Calculated properties

With RPA@r2SCAN, we obtain for the calcium titanium fluoride CaTiF₆ (R3̄m) a formation energy of -3.66 eV/atom.
Calculations on the cadmium zinc telluride CdZn₅Te₆ (P3m1) with HSE12s yield a calculated smallest direct gap of 1.978 eV.
Calculations on HfTe (P4/nmm) (+3.6% biaxial strain in the (001) plane, other dimensions held) with rVV10 (remark: doubtful) yield a mean Fermi velocity of 2.676 10⁵ m/s.
Calculations on the Mn-Co compound Mn₅Co (P6̄2m) ([0001], [112̄0] shear strain component = +1.5%) with DFT-r2SCAN yield a mean distance to the nearest neighbour of 2.405 Å, a shortest distance from Co to its first shell of neighbours of 2.403 Å and a longest distance from Co to its first shell of neighbours of 2.462 Å.
With DFT-HSE06, we obtain for the Ti-W-Al compound TiWAl₁₀ (P312) (+1% biaxial strain parallel to (0001)) a calculated band gap of 0.00 eV.
With HSE06+D3, we obtain for ordered PtS₁.₆Se₀.₄ (P3̄m1) (+3% strain along [11̄00], no Poisson relaxation) a calculated band gap of 1.02 eV.
With MACE-MPA-0 (machine-learned potential), we obtain for Hf4AuCu2Ga (R-3m) a volume of 17.9 Å³/atom.
With BLYP, we obtain for the Ni-Ag-Cu-In compound NiAgCu₂In₂ (P3m1) a volume of 17.2 Å³/atom.
With DFT-r2SCAN, we obtain for Mg₃SSe₂ (P3m1) a formation energy of -1.52 eV/atom.
With DFT-r2SCAN, we obtain for Hf₃SiO (Cmcm) (6 GPa) a calculated band gap of 0.00 eV.
With DFT-r2SCAN, we obtain for TiNbO4 (I-4m2) (+6.75% shear strain between [100] and [001]) a magnetic moment of 0.13 μB/atom.
With DFT-HSE06, we obtain for the cesium uranium oxide Cs₂UO₄ (I4/mmm) a formation energy of -2.80 eV/atom. In experiments on it, the formation enthalpy is -1928 kJ/mol, or -2.8546 eV/atom (single crystal, 298.15 K, weighted average of three determinations, solution calorimetry).
With SevenNet-l3i5 (machine-learned potential), we obtain for ordered Mg₀.₆Hg₀.₄Se (R3m) a formation energy of -0.82 eV/atom.
With SevenNet-0 (machine-learned potential), we obtain for the Ba-Mg-In compound BaMgIn₃ (I4̄m2) (uniaxial strain ∥ [100]: +0.75%) an energy relative to the unstrained cell of 0.177 meV/atom and a uniaxial stress, positive in tension of 0.261 GPa.
Calculations on the Au-Ag-In compound Au₃Ag₆In₂ (C2/m) with DFT-HSE06 yield a formation energy of -0.12 eV/atom.
With DFT-r2SCAN, we obtain for the Mn-Fe-Pt-Pd compound Mn₄FePtPd₄ (P4mm) (remark: not the ground state) a density of 10.08 g/cm³, a mean distance to the nearest neighbour of 2.647 Å, a lattice constant a of 2.983 Å, a lattice constant c of 16.59 Å and a mean distance from the Pd site to its first shell of neighbours of 2.839 Å.
Calculations on AgGaSnSe4 (Imma) with DFT-PBEsol yield a density of 6.064 g/cm³, a mean distance to the nearest neighbour of 2.587 Å, a lattice constant a of 7.698 Å, a lattice constant b of 7.875 Å, a lattice constant c of 11.06 Å and a mean distance from the Ga site to its 6 nearest neighbours of 2.613 Å. Measurements on AgGaSnSe4 (tetragonal) find a density of 5.419 g/cm³ (calculated from X-ray cell).
With DFT-r2SCAN, we obtain for the magnesium copper aluminum telluride Mg₂CuAlTe₄ (I4̄2m) a formation energy of -0.72 eV/atom.
Calculations on the Co-Cu compound Co₂Cu₃ (R3̄m) with mBEEF yield a density of states within about 0.2 eV of the Fermi level of 0.514 states/eV per atom, a spin polarisation near the Fermi level of -45.45 % and a largest spin moment on one atom of 1.824 μB.
Calculations on InAs7O12 (P1) with PBEsol+D3 (remark: doubtful: it includes the strain energy of another functional's geometry) yield a formation energy of -1.07 eV/atom.
Calculations on NbSi₇C₈ (P3m1) with PBEsol+DMFT yield a largest lasting moment of a d shell in the paramagnet of 0.131 μB, a largest instantaneous moment of a d shell of 1.630 μB and a mass enhancement of the quasiparticles of 1.068.
Calculations on GaB2N2As (Fmm2) with DFT-HSE06 yield a calculated smallest direct gap of 1.877 eV.
Calculations on the praseodymium titanium germanide PrTiGe (P4/nmm) (+1.6% biaxial strain parallel to (100)) with DFT-PBEsol yield a lattice constant c of 7.875 Å, a density of 6.821 g/cm³, a mean distance to the nearest neighbour of 2.795 Å, a shortest distance from Ti to its first shell of neighbours of 2.681 Å, a longest distance from Ti to its first shell of neighbours of 2.845 Å and a strain normal to the (100) plane of -2.801 %. Experimentally, unstrained PrTiGe (P4/nmm) has a = 4.136, c = 7.913 Å (powder X-ray diffraction).
Calculations on the Ca-In compound Ca₂In (P6̄2m) with PET-OMAD-S (machine-learned potential) yield a bulk modulus of 29 GPa.
With SevenNet-0+D3(BJ) (machine-learned potential), we obtain for Ag₂InAsTe₄ (I4̄) (remark: without LO-TO splitting) a highest zone-center phonon of 158 cm-1.
With DFT (LDA), we obtain for the tantalum vanadium molybdenum oxide TaV₂MoO₆ (R3) ((0001) plane strained biaxially by +1.6%, remaining dimensions unchanged) a density of states within about 0.2 eV of the Fermi level of 0.626 states/eV per atom, a spin polarisation near the Fermi level of 73.37 % and a largest spin moment on one atom of 1.530 μB.
With PBEsol+DMFT, we obtain for the Co-Cu-Al compound Co₂Cu₅Al (R3̄m) a largest lasting moment of a d shell in the paramagnet of 0.948 μB, a largest instantaneous moment of a d shell of 1.639 μB and a mass enhancement of the quasiparticles of 2.530.
Calculations on the Ag-Cu compound Ag₉Cu (C2/m) (uniaxial strain ∥ [001]: -1%) with EAM (force field) yield a volume of 16.5 Å³/atom.
With r2SCAN+D3(BJ), we obtain for the copper bismuth sulfide CuBiS₂ (I4̄2d) a calculated band gap of 0.22 eV. As measured, CuBiS2 (Pnma) has a band gap of 1.65 eV (approximate value).
Calculations on the barium silver antimonide Ba₃Ag₂Sb₄ (C2/m) ([001], [010] shear strain component = +4.5%) with DFT-r2SCAN yield an energy relative to the unstrained cell of 2.721 meV/atom and a shear stress of 0.572 GPa.
With MACE-MPA-0 (machine-learned potential), we obtain for CdSiSbAs (I2₁2₁2₁) a bulk modulus of 49 GPa.
With DFT-r2SCAN, we obtain for Ag2Cu3CoSn2 (Pm) (at 2 GPa) a volume of 15.1 Å³/atom.